Computed values

We ran PBE0@PBE on the (11-20) face of ordered Ga0.5Al0.5Sb [No. 160] (slab thickness = 4.4 Å) and found that its theoretical electronic band gap is 2.40 eV.

We ran HSE06+D4 on As3 Ca2 Mg4 N1 [No. 8] and found that its theoretical electronic band gap is 1.15 eV.

We ran RPBE on SnPbSi4Ge6 [C2] and found that its theoretical electronic band gap is 0.00 eV.

When the (111) surface of Cu2O [Pn-3m] (12.1 Å film) is calculated with HSEsol, the theoretical electronic band gap is 1.82 eV. As measured, bulk Cu2O (Pn-3m) has a band gap of 2.2 eV (0 K).

We ran RPBE on the (001) surface of rock-salt PbTe [Fm-3m] (13.1 Å film) and found that its theoretical electronic band gap is 1.20 eV. Experimentally, bulk PbTe (Fm-3m) has a band gap of 0.31 eV (direct).

We ran DFT-r2SCAN on a two-dimensional structure of ordered GaSe0.5S0.5 and found that its theoretical electronic band gap is 2.21 eV.

We ran DFT-r2SCAN on a two-dimensional structure of beta-InSe [No. 194] (3-layer-thick film) and found that its theoretical electronic band gap is 1.28 eV. Experimentally, bulk InSe (P63/mmc) has a band gap of 1.34 eV (12 K, photoluminescence).

We ran HSE06@PBE on the (110) face of Ga2 In1 P3 [No. 36] (slab thickness = 7.7 Å) and found that its theoretical electronic band gap is 2.51 eV.

When the (100) surface of Hg2ZnTeS2 [Imm2] (6.4 Å film) is calculated with DFT-HSE06, the theoretical electronic band gap is 2.07 eV.

We ran PBE+D4 on the (110) surface of BaSrO2 [P4/mmm] (8.2 Å film) and found that its theoretical electronic band gap is 1.84 eV.

We ran HSE06@PBE on Li1 Na1 Nb1 O6 Ta1 [No. 146] and found that its theoretical electronic band gap is 5.11 eV.

We ran PW91 on Cd1 Pb1 Te2 [No. 166] and found that its theoretical electronic band gap is 0.00 eV.